{"compound": "MnN4H8Cl2", "space_group": "C2/m", "system": "neutral Mn-on-Cl antisite, 30-atom cell", "method": "DFT-PBEsol", "calculated maximum gap around the Fermi energy [eV]": 0.303, "calculated E_gap (HOMO-LUMO) [eV]": 0.213}
{"compound": "zincblende MgSe", "system": "tellurium at the selenium position, 1-in-27 replacement", "method": "DFT (LDA)", "calculated maximum gap around the Fermi energy [eV]": 2.150, "calculated E_gap (HOMO-LUMO) [eV]": 2.150, "experimental value": "undoped MgSe (zinc blende, F-43m): band gap = 4.05 eV (300 K)"}
{"compound": "Ba3Y4O9", "space_group": "R3", "system": "La substituting for Ba (site 3 of 3), 11.1% La", "method": "hybrid DFT (HSE06)", "calculated maximum gap around the Fermi energy [eV]": 3.838, "calculated E_gap (HOMO-LUMO) [eV]": 0.870, "total magnetization of the cell [Bohr magnetons]": 1, "maximum site-projected spin moment [Bohr magnetons]": 0.066, "experimental value": "undoped Ba3Y4O9 (R3): band gap = 5.59 eV (powder, diffuse reflectance)"}
{"compound": "trigonal Bi2Pb2Po2S3", "space_group": "No. 164", "system": "neutral missing sulfur atom (next to 3 Bi and 3 Pb), calculated in a cell of 36 atoms", "method": "hybrid DFT (HSE06)", "calculated maximum gap around the Fermi energy [eV]": 0.378, "calculated E_gap (HOMO-LUMO) [eV]": 0.301}
{"compound": "Li3BiO4", "space_group": "P2/c", "method": "DFT-PBEsol", "calculated maximum gap around the Fermi energy [eV]": 2.351, "calculated E_gap (HOMO-LUMO) [eV]": 1.644}
{"compound": "Mg3Cd3S2Se4", "space_group": "Cm", "system": "neutral S-on-Se antisite (site 2 of 4), 36-atom cell", "method": "hybrid DFT (HSE06)", "calculated maximum gap around the Fermi energy [eV]": 2.691, "calculated E_gap (HOMO-LUMO) [eV]": 2.691}
{"compound": "Ga4Al3P3As4", "space_group": "Cm", "system": "Be substituting for Al (next to 2 As and 2 P), 1 in 6", "method": "hybrid DFT (HSE06)", "calculated maximum gap around the Fermi energy [eV]": 1.819, "calculated E_gap (HOMO-LUMO) [eV]": 0.000}
{"compound": "rhombohedral Cl6InK3", "space_group": "No. 148", "system": "neutral interstitial copper atom, calculated in a cell of 30 atoms", "method": "hybrid DFT (HSE06)", "calculated maximum gap around the Fermi energy [eV]": 2.000, "calculated E_gap (HOMO-LUMO) [eV]": 1.212, "total magnetization of the cell [Bohr magnetons]": 1, "maximum site-projected spin moment [Bohr magnetons]": 0.248}
{"compound": "tetragonal Bi2O2Se", "space_group": "No. 139", "system": "carbon at the selenium position, 1-in-5 replacement", "method": "HISS", "calculated maximum gap around the Fermi energy [eV]": 1.653, "calculated E_gap (HOMO-LUMO) [eV]": 1.653}
{"compound": "N2O6Pd", "system": "2D form", "method": "vdW-DF3-opt2", "remark": "doubtful: it relaxed to a cell whose proportions differ from the given one's by over 8%", "calculated maximum gap around the Fermi energy [eV]": 1.571, "calculated E_gap (HOMO-LUMO) [eV]": 1.571}
{"compound": "chalcopyrite-type P2SiZn", "system": "germanium at the silicon position, 1-in-8 replacement", "method": "DFT (r2SCAN)", "calculated maximum gap around the Fermi energy [eV]": 1.554, "calculated E_gap (HOMO-LUMO) [eV]": 1.554, "experimental value": "P2SiZn (chalcopyrite, I-42d): band gap = 2.1 eV (earlier experiments on single crystals)"}
{"compound": "orthorhombic ordered K0.5Na0.5AuSe", "space_group": "No. 38", "system": "neutral selenium-on-gold antisite, calculated in a cell of 24 atoms", "method": "hybrid DFT (HSE06)", "calculated maximum gap around the Fermi energy [eV]": 2.347, "calculated E_gap (HOMO-LUMO) [eV]": 0.000}
{"compound": "orthorhombic STe", "space_group": "No. 19", "method": "MN12-SX", "calculated maximum gap around the Fermi energy [eV]": 1.636, "calculated E_gap (HOMO-LUMO) [eV]": 1.636}
{"compound": "tetragonal AgAlCd2Te4", "space_group": "No. 121", "system": "germanium at the aluminum position, 1-in-4 replacement", "method": "hybrid DFT (HSE06)", "calculated maximum gap around the Fermi energy [eV]": 0.736, "calculated E_gap (HOMO-LUMO) [eV]": 0.000}
{"compound": "tetragonal Cu2GeTe4Zn", "space_group": "No. 121", "system": "cobalt at the zinc position, 1-in-4 replacement", "method": "hybrid DFT (HSE06)", "calculated maximum gap around the Fermi energy [eV]": 0.249, "calculated E_gap (HOMO-LUMO) [eV]": 0.249, "total magnetization of the cell [Bohr magnetons]": 3, "maximum site-projected spin moment [Bohr magnetons]": 2.454}
{"compound": "orthorhombic As2Ga3In3P4", "space_group": "No. 25", "method": "HSEsol", "calculated maximum gap around the Fermi energy [eV]": 1.179, "calculated E_gap (HOMO-LUMO) [eV]": 1.179}
{"compound": "monoclinic ordered GeS0.375Se0.625", "space_group": "No. 6", "system": "antimony at the sulfur position (site 2 of 3), 1-in-6 replacement", "method": "hybrid DFT (HSE06)", "calculated maximum gap around the Fermi energy [eV]": 0.240, "calculated E_gap (HOMO-LUMO) [eV]": 0.000}
{"compound": "monoclinic S3Sc2", "space_group": "No. 15", "system": "neutral interstitial oxygen atom, calculated in a cell of 30 atoms", "method": "DD-RSH-CAM", "calculated maximum gap around the Fermi energy [eV]": 2.481, "calculated E_gap (HOMO-LUMO) [eV]": 2.481, "experimental value": "undoped S3Sc2 (Fddd): band gap = 2.8 eV"}
{"compound": "rhombohedral BiKSTe", "space_group": "No. 160", "method": "DFT (r2SCAN)", "calculated maximum gap around the Fermi energy [eV]": 1.749, "calculated E_gap (HOMO-LUMO) [eV]": 1.749}
{"compound": "trigonal Al5AsGaP5", "space_group": "No. 156", "method": "DFT (LDA)", "calculated maximum gap around the Fermi energy [eV]": 1.179, "calculated E_gap (HOMO-LUMO) [eV]": 1.179}
{"compound": "wurtzite-derived N3PZn2", "system": "nickel at the phosphorus position, with 12.5% nickel", "method": "hybrid DFT (HSE06)", "calculated maximum gap around the Fermi energy [eV]": 2.062, "calculated E_gap (HOMO-LUMO) [eV]": 1.078, "total magnetization of the cell [Bohr magnetons]": 1, "maximum site-projected spin moment [Bohr magnetons]": 0.843, "experimental value": "undoped N3PZn2 (Cmc21): band gap = 3.7 eV (powder, diffuse reflectance)"}
{"compound": "orthorhombic AlMg2N4Ta", "space_group": "No. 31", "system": "selenium at the nitrogen position (site 3 of 3), 1-in-16 replacement", "method": "hybrid DFT (HSE06)", "calculated maximum gap around the Fermi energy [eV]": 3.991, "calculated E_gap (HOMO-LUMO) [eV]": 0.000}
{"compound": "monoclinic CdO6Sn3Zn2", "space_group": "No. 8", "system": "neutral interstitial fluorine atom, calculated in a cell of 24 atoms", "method": "r2SCAN+D3(BJ)", "calculated maximum gap around the Fermi energy [eV]": 1.611, "calculated E_gap (HOMO-LUMO) [eV]": 0.000}
{"compound": "Ge2N2O", "space_group": "Cmc21", "system": "P substituting for N, 6.25% P", "method": "DD-r2SCANH", "calculated maximum gap around the Fermi energy [eV]": 5.172, "calculated E_gap (HOMO-LUMO) [eV]": 5.172}